Computed values

We ran DFT (PBEsol) on the rubidium yttrium scandium selenide Rb2YScSe4 (P2/m, No. 10) (ε_[001] = -1.2%, uniaxial) (remark: without LO-TO splitting) and found that its highest phonon wavenumber at q = 0 (without LO–TO splitting) is 242 cm^-1.

Measurements on unstrained GaSe (γ, R3m) find a highest zone-centre phonon of 307.4 cm⁻¹ (single crystal, 298 K, A1 mode, Raman scattering). We ran HSE06+D3 on 3R-gallium(II) selenide (ε = +1.6% along [11-20], all other strain components zero) (remark: without LO-TO splitting) and found that its highest phonon wavenumber at q = 0 (without LO–TO splitting) is 308 cm^-1.

When Ca4Mg2Sb3As (Cm) is calculated with DFT (r2SCAN) (remark: without LO-TO splitting), the highest phonon wavenumber at q = 0 (without LO–TO splitting) is 276 cm^-1.

When Zn4Be2S2TeSe3 (C2, No. 5) is calculated with DFT (PBEsol) (remark: without LO-TO splitting), the highest phonon wavenumber at q = 0 (without LO–TO splitting) is 512 cm^-1.

Experimentally, Ge (Fd-3m) has a highest zone-centre phonon of 300 cm⁻¹ (at room temperature, by Raman spectroscopy, on intrinsic Ge). We ran DFT (PBEsol) on 4H-germanium (P6_3/mmc, No. 194) (initialized in the P63/mmc phase) (remark: without LO-TO splitting) and found that its highest phonon wavenumber at q = 0 (without LO–TO splitting) is 284 cm^-1.

We ran SevenNet-0 (machine-learned potential) on BaAuNiAs2 (I-4m2) (remark: doubtful: it relaxed to a cell whose proportions differ from the given one's by over 8%; without LO-TO splitting) and found that its highest phonon wavenumber at q = 0 (without LO–TO splitting) is 171 cm^-1.

We ran hybrid DFT (HSE06) on Cu3Au-type Mn3Ge (remark: doubtful; without LO-TO splitting) and found that its highest phonon wavenumber at q = 0 (without LO–TO splitting) is 225 cm^-1.

When Al2CO (aluminum monoxycarbide) (I-42d, No. 122) is calculated with DFT (PBEsol) (remark: without LO-TO splitting), the highest phonon wavenumber at q = 0 (without LO–TO splitting) is 807 cm^-1.

We ran MACE-MPA-0 (machine-learned potential) on the rubidium thallium niobium selenide RbTl2NbSe4 (I-42m, No. 121) (under 1 GPa pressure) (remark: without LO-TO splitting) and found that its highest phonon wavenumber at q = 0 (without LO–TO splitting) is 293 cm^-1.

We ran rev-vdW-DF2 on fluorite-type platinum dialuminide (Fm-3m, No. 225) (remark: without LO-TO splitting) and found that its highest phonon wavenumber at q = 0 (without LO–TO splitting) is 291 cm^-1.

We ran DFT (PBEsol) on the magnesium sulfide MgS2 (Pa-3, No. 205) (remark: without LO-TO splitting) and found that its highest phonon wavenumber at q = 0 (without LO–TO splitting) is 490 cm^-1.

When Be2Si2P3Bi (C2, No. 5) is calculated with PET-OMat-S (machine-learned potential) (remark: without LO-TO splitting), the highest phonon wavenumber at q = 0 (without LO–TO splitting) is 565 cm^-1.

When Y4AsBiSb2 (Cmmm) (-3.6% biaxial strain in the (001) plane) is calculated with hybrid DFT (HSE06) (remark: without LO-TO splitting), the highest phonon wavenumber at q = 0 (without LO–TO splitting) is 219 cm^-1.

We ran DFT (r2SCAN) on Hg5S2Se3 (Imm2) (remark: without LO-TO splitting) and found that its highest phonon wavenumber at q = 0 (without LO–TO splitting) is 262 cm^-1.

When the indium aluminum telluride InAlTe3 (P2_1/m, No. 11) (with the lattice vectors of BiAlTe3) is calculated with DFT (r2SCAN) (remark: without LO-TO splitting), the highest phonon wavenumber at q = 0 (without LO–TO splitting) is 377 cm^-1.

We ran DFT (PBEsol) on the indium gallium aluminum antimonide In2Ga2AlSb5 (Imm2, No. 44) (remark: without LO-TO splitting) and found that its highest phonon wavenumber at q = 0 (without LO–TO splitting) is 309 cm^-1.